ordered ZnS0.75Se0.25 in #26, point defect Ga_{Zn} (site 2 of 4), 1 of 16 replaced by r2SCAN+D3(BJ) (remark: doubtful: the moment doesn't fit the electron count, so bands are partly filled on this k-mesh) -> theoretical largest energy gap near the Fermi level 1.523 eV, theoretical energy separation between the highest filled and lowest empty states 0.000 eV
Cd3 Pb1 S4 in #6, point defect Va_{Pb} (q = 0), supercell size: 32 atoms by DSH -> theoretical largest energy gap near the Fermi level 2.304 eV, theoretical energy separation between the highest filled and lowest empty states 2.304 eV
dittmarite-type KH2CoPO5 by HSE06 -> theoretical largest energy gap near the Fermi level 4.542 eV, theoretical energy separation between the highest filled and lowest empty states 4.542 eV, largest atomic spin magnetic moment 2.712 Bohr magnetons
Ba1 La2 O5 Zn1 in #140, point defect Sr_{Ba}, 1 of 4 replaced by PBEsol+D3 -> theoretical largest energy gap near the Fermi level 3.157 eV, theoretical energy separation between the highest filled and lowest empty states 3.157 eV [expt.: Ba1 La2 O5 Zn1 (I4/mcm): optical gap 4.7 eV (roughly, from a Tauc plot for an indirect gap, at an unstated temperature, by diffuse reflectance, on a powder)]